Simulation summary

HSE run on ZrInGa2 (I-4m2, tetragonal) (remark: without LO-TO splitting) finished: highest-frequency Γ mode without LO–TO splitting = 222 cm^-1
r²SCAN run on PtAu3Al8 (Pm-3m) finished: V/N = 17.9 Å^3/atom
rVV10 run on InGaS2Se (Cmc2_1, orthorhombic), ε = -2.25% along [010], all other strain components zero finished: E_strain = 1.862 meV/atom, uniaxial stress (tension positive) = -1.155 GPa
PET-OMat-S (machine-learned potential) run on In5Al2P7 (R3m, rhombohedral) finished: compression modulus = 64 GPa
optPBE-vdW run on Zr2InAs (Cm, monoclinic) finished: V/N = 22.9 Å^3/atom
HSE run on Mn2PtGe (P4/mmm, tetragonal) finished: wavenumber of the lowest-lying optical phonon at the Brillouin zone centre (negative if imaginary) = 86.04 cm^-1
r2SCAN+rVV10 run on RuPtAl2 (P4/mmm) finished: DOS near EF (about ±0.4 eV) = 0.170 states/eV per atom
HSE run on Pd3CoAg2 (P4/mmm) finished: DOS near EF (about ±0.4 eV) = 0.408 states/eV per atom, spin polarization P close to the Fermi level = -44.61 %, highest spin magnetic moment among all atomic sites = 2.442 μ_B
GGA-PBEsol run on zinc-blende BP (F-43m, cubic), uniaxially strained by -3.6% along [001] finished: wavenumber of the lowest-lying optical phonon at the Brillouin zone centre (negative if imaginary) = 825.6 cm^-1, orientation-averaged phonon thermal conductivity at room temperature = 543.5 W/m·K, basal-plane (⊥ c) lattice thermal conductivity at room temperature = 546.2 W/m·K, lattice thermal conductivity κL along c at room temperature = 538.1 W/m·K, Tr(κL)/3 at room temperature with zero isotopic mass variance = 614.1 W/m·K [experiment: unstrained BP (F-43m): thermal conductivity 350 W/(m K) (300 K), thermal conductivity 540 W/(m K)]
DFT-LDA run on In2GaTe3 (P-3m1, trigonal), biaxial ε∥ = +1%, (0001) plane finished: DOS near EF (about ±0.2 eV) = 0.402 states/eV per atom
N12 run on ordered Sn0.5Si0.5O2 (I-4, tetragonal), ε = -3.6% along [100], all other strain components zero finished: theoretical band gap = 3.64 eV
HSE12 run on LaYGaIn (F-43m) finished: DOS near EF (about ±0.2 eV) = 0.338 states/eV per atom, mean magnitude of the group velocity on the Fermi surface = 6.721 10⁵ m/s
r2SCAN+rVV10 run on Ca3Al2GaSi2TaO14 (C2, monoclinic) (remark: doubtful: it includes the strain energy of another functional's geometry) finished: E_form = -3.25 eV per atom
GGA-PBEsol run on Be4SO3 (Cm, monoclinic) (remark: doubtful) finished: hole eff. mass (directional harmonic avg.) = 0.492 mₑ
MACE-MPA-0+D3(BJ) (machine-learned potential) run on Hf2Sn3S10 (P-3m1) finished: wavenumber of the lowest-lying optical phonon at the Brillouin zone centre (negative if imaginary) = 15.80 cm^-1
GGA-PBEsol run on ordered Sn0.8Ge0.2S (R-3m, rhombohedral) finished: Voigt–Reuss–Hill shear modulus = 36.05 GPa, Young's modulus (Voigt–Reuss–Hill average) = 90.83 GPa, elastic constant C11 = 108.0 GPa, elastic constant C12 = 30.52 GPa, elastic constant C13 = 49.36 GPa, elastic constant C33 = 93.06 GPa
r²SCAN run on Li4Rh4PbSi3 (I4mm, tetragonal) finished: density ρ = 5.923 g cm⁻³, average nearest-neighbor distance = 2.540 angstrom, cell parameter a = 5.728 angstrom, c-axis length = 12.49 angstrom, first-shell ⟨d⟩ at the Li site = 2.906 angstrom
GFN1-xTB (tight binding) run on 2H-SiC, biaxial ε∥ = +1.6%, (11-20) plane finished: V/N = 11.6 Å^3/atom [experiment: unstrained SiC (P63mc): volume 10.34 Å³/atom (diffraction)]
r²SCAN run on Al2BiSbTe4 (P2/m), on the lattice of Al2BiAsTe4 (remark: without LO-TO splitting) finished: highest-frequency Γ mode without LO–TO splitting = 246 cm^-1
GGA-PBEsol run on Ca2CuAuZn4Sn2 (Amm2, orthorhombic) finished: longitudinal acoustic velocity (polycrystalline average) = 3.698 km/s, shear sound speed (polycrystalline) = 1.684 km/s, Debye temperature from elastic constants = 207.5 K
HSE12s run on Cd3AsClI2 (Pm, monoclinic), at the lattice parameters of Cd3SbClI2 finished: theoretical band gap = 1.61 eV
r²SCAN run on TiAlC2 (P3m1, trigonal), at the lattice parameters of WAlC2 (remark: doubtful: two programs disagree under PBEsol) finished: DOS near EF (about ±0.2 eV) = 0.602 states/eV per atom, highest spin magnetic moment among all atomic sites = 0.444 μ_B, orientationally averaged unscreened plasma frequency = 2.075 eV, Drude ħω_p (ab-plane component) = 2.199 eV, Drude plasma energy ħω_p along the c axis = 1.802 eV, mean ρ0 × λ over crystal directions = 22.93 10⁻¹⁶ Ω m²
HSE run on Ti3Rh2Pt (P4/mmm, tetragonal), at the lattice parameters of Sc3Rh2Pt finished: theoretical band gap = 0.00 eV
HSE run on PbTi2SnO6 (Amm2, orthorhombic) finished: theoretical band gap = 2.45 eV